When orthorhombic CsO6TaW (Imma) is calculated with r2SCAN, the shear modulus is 97 GPa and the Young modulus is 235 GPa.
When the (100) face of orthorhombic GeLi2O3 (Cmc21) is calculated with r2SCAN+rVV10, the E_vac − E_VBM is 6.47 eV.
When cubic BMgO3Rb (P213) is calculated with HSE06, the calculated band gap is 6.19 eV.
When tetragonal STa2 (P4/nmm) is calculated with r2SCAN+rVV10, the B0 is 105 GPa.
We ran HSE06 on Fe3Ga2Si4 (Cmcm) and found that its calculated band gap is 0.00 eV.
We ran r2SCAN on tetragonal Ga2Ge3Sc3 (I4cm) and found that its volume per atom is 18.2 A^3/atom.
We ran r2SCAN+rVV10 on monoclinic AsBaBeFO4 (Cc) and found that its E_f is -2.70 eV per atom.
We ran r2SCAN on monoclinic Fe2Pd5 (C2/c) and found that its average vacancy-set energy is 1.22 eV.
When Ta2Be3 (P-3m1) is calculated with r2SCAN, the crystallographic density Dx is 10.53 g/cc, the E_compound − E_competing phases is 67 meV/atom, the cohesive energy is 5.63 eV per atom and the density of states at the Fermi level is 0.54 per eV per atom.
We ran the study of adsorption in HSE06 (starting from r2SCAN's structures) on the (10-10) face of hexagonal AgS7SiSm3 (P63) (remark: at this coverage) and found that its H adsorption energy (HSE06) is 1.03 eV.
When monoclinic Ge3Pt9Tb2 (C2/c) is calculated with r2SCAN (remark: 4f moments left out), the net spin moment is 0.00 μ_B/atom.
When orthorhombic Ge4Se9 (Pca21) is calculated with r2SCAN+D4, the shear modulus is 9 GPa and the Young modulus is 22 GPa.
We ran r2SCAN on the (001) face of orthorhombic B6Ta3Ti2 (Amm2) and found that its surface formation energy is 3.38 J/m2.
When tetragonal Ga2MgZr (P4/mmm) is calculated with r2SCAN, the B0 is 93 GPa.
When the (100) face of orthorhombic AlFeZr (Amm2) is calculated with r2SCAN, the E_ads(F) from r2SCAN is -1.994 eV.
When orthorhombic Al2B6Sc (Pbam) is calculated with r2SCAN, the calculated band gap is 0.00 eV.
We ran r2SCAN+U on orthorhombic CrK2O4Rb (Fmm2) (remark: the magnetic order is undecided) and found that its net spin moment is 0.00 μ_B/atom.
We ran r2SCAN+U on rhombohedral Ba7Ca2Mn3Nb2O20 (R-3m) and found that its E_f is -2.94 eV per atom.
When KSbS2 (C2/c) is calculated with HSE06, the calculated band gap is 2.20 eV. In experiments on it, the band gap is 1.67 eV (polycrystal, 300 K, database entry flagged as not calculated).
When Mn7ZnN2 (P4/mmm) is calculated with r2SCAN+rVV10, the volume per atom is 12.0 A^3/atom.
We ran r2SCAN on L12 Al3Dy and found that its crystallographic density Dx is 5.33 g/cc, its E_compound − E_competing phases is 16 meV/atom and its density of states at the Fermi level is 0.27 per eV per atom. When Al3Dy (phase not stated) is measured, the density is 5.267 g/cm³ (X-ray density).
When LaMn2GeN (Cmcm) is calculated with r2SCAN+rVV10, the crystallographic density Dx is 6.78 g/cc, the E_compound − E_competing phases is -102 meV/atom and the cohesive energy is 4.92 eV per atom.
When the (310) face of cubic Ho3NPb (Pm-3m) is calculated with r2SCAN, the work function is 3.14 eV.
We ran r2SCAN, Reuss's bound at 300 K on cubic HoIn (Pm-3m) and found that its bulk modulus in the Reuss approximation at T = 300 K from the r2SCAN meta-GGA is 60.1 GPa.